| Formula | Space group | Theory | Remark | Pugh ratio (K/G) | P-wave velocity VP [km/s] | Transverse sound velocity [km/s] | Debye sound velocity vD [km/s] | θ_Debye [K] | Minimal lattice thermal conductivity (k_min) [W/(m K)] | experiment |
|---|---|---|---|---|---|---|---|---|---|---|
| Ti3Mn8Ga | Cm | DFT-r2SCAN | metallic, and in good metals electrons carry most of the heat | 0.95 | 5.18 | 3.43 | 3.75 | 462 | 1.1 | - |
| Mg2Be3(PO4)3(OH)·6H2O | P63 | DFT-r2SCAN | - | 1.55 | 6.95 | 4.09 | 4.54 | 659 | 2.0 | - |
| BaMgZn2 | Pnma, No. 62 | DFT-r2SCAN | metallic, and in good metals electrons carry most of the heat | 2.24 | 3.40 | 1.80 | 2.01 | 199 | 0.43 | - |
| Mg3Pd4Ga | I4/mmm, No. 139 | DFT-r2SCAN | metallic, and in good metals electrons carry most of the heat | 4.57 | 4.41 | 1.81 | 2.05 | 246 | 0.72 | - |
| Ba2FeSbS5 | Pnma, No. 62 | r²SCAN+rVV10 | - | 1.72 | 3.75 | 2.15 | 2.38 | 238 | 0.50 | - |
| Ba3YSb3 | C2/c, No. 15 | r²SCAN+rVV10 | - | 1.70 | 3.44 | 1.97 | 2.19 | 193 | 0.36 | - |
| YMg5Rh2 | Immm, No. 71 | DFT-r2SCAN | metallic, and in good metals electrons carry most of the heat | 2.55 | 4.88 | 2.48 | 2.77 | 302 | 0.73 | - |
| Al | R-3m, No. 166 | DFT-r2SCAN | metallic, and in good metals electrons carry most of the heat | 2.63 | 6.97 | 3.50 | 3.92 | 463 | 1.2 | Al (Fm-3m): longitudinal speed of sound 6300 m/s (mean value), transverse speed of sound 3.1 km/s (273 K), mean speed of sound 3.42 km/s (Debye average of CRC Handbook measured speeds), Debye temperature 428 K (low-temperature value) |
| Zr3Ti3NiAs2 | P-62m, No. 189 | DFT-r2SCAN | metallic, and in good metals electrons carry most of the heat | 1.83 | 6.06 | 3.41 | 3.79 | 435 | 1.1 | - |
| SrInBi | Pnma, No. 62 | r²SCAN+rVV10 | metallic, and in good metals electrons carry most of the heat | 2.34 | 2.70 | 1.41 | 1.58 | 144 | 0.29 | - |
| Mg2FePt5 | Pbam, No. 55 | DFT-r2SCAN | metallic, and in good metals electrons carry most of the heat | 2.65 | 4.33 | 2.17 | 2.43 | 294 | 0.79 | - |
| MnNiRuSn | F-43m, No. 216 | DFT-r2SCAN | metallic, and in good metals electrons carry most of the heat | 2.45 | 5.36 | 2.76 | 3.09 | 377 | 1.0 | - |